Calculated properties

Pd₃Pt₃Cu₄ (P2/c), 2 + 2 superlattice by EAM (force field) -> modulus of rigidity (Hill average) 50.07 GPa, Young's modulus (Voigt–Reuss–Hill average) 136.9 GPa, Hill-averaged Poisson ratio 0.368, polycrystalline P-wave velocity 4.133 km s⁻¹, transverse sound velocity vt of the polycrystalline aggregate 1.891 km s⁻¹, Debye temperature from elastic constants 264.9 K
InAl₂GaAsPSb₂ (P1), 1 + 1 superlattice by hybrid DFT (HSE06) -> computed band gap Eg 1.66 eV
SrAuZn (Pnma) by DFT (r2SCAN) -> computed band gap Eg 0.00 eV
CsKRbAu₃As₂ (R3̄m), 2 + 2 superlattice by hybrid DFT (HSE06) -> density 6.694 g/cm3, average nearest-neighbor distance 2.915 Å, lattice constant a 6.425 Å, lattice constant c 41.56 Å, average distance from Rb to its 14 nearest neighbors 3.751 Å, average distance from K to its 14 nearest neighbors 3.745 Å
Mn₂VSi (F4̄3m) by SevenNet-0 (machine-learned potential) -> polycrystalline P-wave velocity 5.798 km s⁻¹, transverse sound velocity vt of the polycrystalline aggregate 1.984 km s⁻¹, Debye temperature from elastic constants 297.8 K
FrKAgAuTe₂ (P3̄m1), 2 + 2 superlattice by DFT (PBEsol) -> modulus of rigidity (Hill average) 15.91 GPa, Young's modulus (Voigt–Reuss–Hill average) 40.42 GPa, elastic constant C11 78.48 GPa, elastic constant C12 37.76 GPa, elastic constant C13 11.61 GPa, elastic constant C33 29.34 GPa
ZrSnGe₂O₈ (Cmmm), 1 + 1 superlattice by hybrid DFT (HSE06) -> density 6.164 g/cm3, average nearest-neighbor distance 1.924 Å, lattice constant a 6.478 Å, lattice parameter b 6.599 Å, lattice constant c 6.090 Å, average distance from Sn to its 6 nearest neighbors 2.053 Å
Li₃AgH₄Se₄ (P2) by hybrid DFT (HSE06) -> harmonic average of the effective mass of holes over crystal directions 0.720 m_0
RhAl₄ (I4/m) by LDA+SOC (remark: doubtful: the average over energy may be far from the value at the Fermi level itself, and can even change the other way) -> mean density of states in a window of roughly ±0.4 eV centred on EF 0.386 states/eV per atom
Y₂InGaC₂O₂ (P3m1), 2 + 2 superlattice by WC (remark: doubtful: it includes the strain energy of another functional's geometry) -> E_form -1.34 eV atom⁻¹
Hf4MnFe3 (P4/mmm) by DFT (r2SCAN) -> magnetic moment 0.57 μ_B/atom
Cr₄CoRh (F4̄3m), 1 + 1 superlattice by PET-OMat-S (machine-learned potential) -> E_form 0.12 eV atom⁻¹
Hf2TaNbCr8 (P-4m2), 1 + 1 superlattice by MACE-MPA-0 (machine-learned potential) -> modulus of rigidity (Hill average) 70.78 GPa, Young's modulus (Voigt–Reuss–Hill average) 190.2 GPa, Hill-averaged Poisson ratio 0.344, polycrystalline P-wave velocity 5.467 km s⁻¹, transverse sound velocity vt of the polycrystalline aggregate 2.667 km s⁻¹, Debye temperature from elastic constants 365.3 K
AuAlSn (P4₂/mmc), 1 + 1 superlattice by DFT (PBEsol) -> bulk modulus B0 86 GPa
LaCoCuSi₂ (P4/nmm) by DFT (r2SCAN) -> E_form -0.59 eV atom⁻¹
Mn6CoNi (P-6m2), 1 + 1 superlattice by MEAM (force field) -> modulus of rigidity (Hill average) 45.61 GPa, Young's modulus (Voigt–Reuss–Hill average) 124.2 GPa, elastic constant C11 222.9 GPa, elastic constant C12 124.2 GPa, elastic constant C13 104.9 GPa, elastic constant C33 232.8 GPa
CdHfPd₂ (Fm3̄m) by DFT (r2SCAN) -> mean density of states in a window of roughly ±0.4 eV centred on EF 0.542 states/eV per atom
MgCN₂ (R3̄m) by DFT (r2SCAN) -> me* 0.94 m_0
BaMg₂Sb₂ (I4/mmm) by DFT (r2SCAN) -> average volume per atom 31.0 Å^3/atom; vs experimental value: BaMg2Sb2 (P-3m1): volume 31.92 Å³/atom (diffraction)
Mg₂PtCu₃ (R3̄m) by hybrid DFT (HSE06) -> mean density of states in a window of roughly ±0.4 eV centred on EF 0.199 states/eV per atom
ZrTiTe2 (P-6m2), 2 + 2 superlattice by DFT (PBEsol) -> E_form -0.85 eV atom⁻¹
CaAu₂Sn₂ (C2/m) by DFT (PBEsol) -> E_form -0.52 eV atom⁻¹
LaCuHgAu (C2/m), 2 + 2 superlattice by vdW-DF3-opt2 (remark: doubtful: it includes the strain energy of another functional's geometry) -> E_form -0.42 eV atom⁻¹
4H-SiC by DFT-LDA -> average volume per atom 10.2 Å^3/atom; vs experimental value: SiC (R3m): volume 10.36 Å³/atom (diffraction)